Calculated properties

HSE06 hybrid DFT predicts that the (001) surface of KGaH2 in Cmcm (4.5 Å film) (remark: doubtful: it includes the strain energy of another functional's geometry) has a surface energy σ of 0.4 J/m2.

DFT (PBEsol) predicts that In substituting for Sn in Na2ZnSn2S6 in Fdd2 (1 in 8) (remark: doubtful: the moment doesn't fit the electron count, so bands are partly filled on this k-mesh) has a total spin magnetic moment of the cell of 0.546 μ_B and a maximum site-projected spin moment of 0.139 μ_B.

DFT (PBEsol) predicts that Fe substituting for Co (next to 4 Co and 8 Ni) in WCo3Ni4 in I4/mmm (1 in 12) has a substitution energy of -0.2 eV.

HSE06 hybrid DFT gives the (100) surface of Ba2AuSe in Pmmn (9.1 Å film) (remark: doubtful: it includes the strain energy of another functional's geometry) a surface energy σ of 0.5 J/m2.

DFT (PBEsol) predicts that the (110) surface plane of half-Heusler RhSbTh (film thickness 9.4 Å) has an IP of 3.6 eV.

N12-SX predicts that substitutional Ta on the W site in a sheet of Ag₂Se₄W (1 of 4 replaced) has a work function of 5.6 eV.

WC gives a sheet of Sn2HfF8 in C2/m (2 layers) (remark: doubtful) a me* of 2.13 m_0.

HSE06 hybrid DFT gives Ba₆CaMg in I4/mmm a DOS near EF (about ±0.2 eV) of 1.144 states/eV per atom.

GAM gives AuMnO₃ in P2₁/m (remark: not the ground state; doubtful: it includes the strain energy of another functional's geometry) an enthalpy of formation of -0.6 eV/atom.

DFT (PBEsol) predicts that the (10-10) surface of Pt5Al in P-62m (16.6 Å film) has a surface energy σ of 2.2 J/m2.

DFT (PBEsol) gives the (100) surface of CaAu2GaGe in P4/nmm (6.4 Å film) a work function of 4.0 eV.

HLE17 predicts that substitutional Ga on the Sn site in GeS₂Se₂Sn in P2₁/m (1 of 4 replaced) (remark: doubtful: the moment doesn't fit the electron count, so bands are partly filled on this k-mesh) has a total spin magnetic moment of the cell of 0.780 μ_B and a maximum site-projected spin moment of 0.187 μ_B.

r2SCAN meta-GGA predicts that a neutral B interstitial in LaYSbO2 in I4mm (25-atom cell) has a DOS near EF (about ±0.4 eV) of 0.058 states/eV per atom.

rSCAN predicts that Al₃InN₄ in Pm3̄m has a volume per atom of 10 Å³ per atom.

DFT (PBEsol) predicts that the (112̄0) surface plane of LaSi₂SrZn₂ in P3̄m1 (film thickness 4.2 Å) has a work function of 3.2 eV.

DFT-LDA gives the (110) surface plane of perite (BiClO₂Pb) (film thickness 10.2 Å) an IP of 5.6 eV.

DFT (PBEsol) gives a neutral Nb-on-Zr antisite defect in N₃NbTiZr in C2/c (36 atoms/cell) a DOS near EF (about ±0.4 eV) of 0.407 states/eV per atom.

r2SCAN meta-GGA predicts that the (112̄0) surface plane of Al₄CoIrRh₂ in R3̄m (film thickness 6.2 Å) has an average nearest-neighbor distance ⟨dNN⟩ of 2.514 Å, a slab thickness between the outermost nuclei of 4.284 Å and a min. internuclear distance of 2.488 Å.

r2SCAN meta-GGA predicts that the (101̄0) surface plane of In₂OTi₆ in P3̄m1 (film thickness 15.2 Å) has a surface energy σ of 1.8 J/m2.

SG4 gives the (010) surface plane of In₄La₃Mg₂ in C2/m (film thickness 7.4 Å) (remark: doubtful: it includes the strain energy of another functional's geometry) a surface energy σ of 1.0 J/m2.

SCAN+rVV10 predicts that the (100) surface plane of LaNRu₂Si₂ in I4/mmm (film thickness 10.2 Å) (remark: doubtful: it includes the strain energy of another functional's geometry) has a surface energy σ of 2.3 J/m2.

r2SCAN+D3(BJ)-ATM predicts that MgTe₂Zn in Pna2₁ has an enthalpy of formation of -0.8 eV/atom.

MACE-MPA-0 (machine-learned potential) predicts that substitutional Ag on the Zn site in HgMgSe₄Zn₂ in I4̄2m (1 of 8 replaced) has a substitution energy of 1.4 eV.

DFT (PBEsol) predicts that the (010) surface plane of Co₃CuNb₂ in Ama2 (film thickness 4.1 Å) has a calculated energy band gap of 0.0 eV.

DFT (PBEsol) gives the (001) surface plane of Ge₂Mo₃Si₄ in I4/mmm (film thickness 11.9 Å) a surface energy σ of 2.6 J/m2.

r2SCAN meta-GGA predicts that the (100) surface plane of CaPd₂Sb in Pnma (film thickness 11.3 Å) has a DOS near EF (about ±0.2 eV) of 0.535 states/eV per atom.

r2SCAN meta-GGA gives NiPt₃ in Pmmm a net magnetization of 0.5 μB per atom.

MS1 predicts that a neutral Y self-interstitial in Cu₂MgY₂ in P4/mbm (30 atoms/cell) has a DOS near EF (about ±0.4 eV) of 0.707 states/eV per atom.

BEEF-vdW gives a neutral Nb-on-Ru antisite defect (next to 8 Nb and 6 Ru) in Nb₄Ru₅Zn in P4/mmm (40 atoms/cell) a DOS near EF (about ±0.4 eV) of 0.872 states/eV per atom.

r2SCAN meta-GGA predicts that the (100) surface plane of MgPSn in P4/nmm (film thickness 4.4 Å) (remark: doubtful) has a DOS near EF (about ±0.2 eV) of 0.200 states/eV per atom.

vdW-DF2 predicts that substitutional Cu on the Ir site (next to 1 Cr and 11 Ir) in CrIr₈ in I4/mmm (1 of 24 replaced) (remark: doubtful: it includes the strain energy of another functional's geometry) has a substitution energy of 0.5 eV.

MACE-MPA-0 (machine-learned potential) predicts that CCo₂ in Pnnm has a volume per atom of 9 Å³ per atom. As measured, it has a volume of 9.38 Å³/atom (diffraction).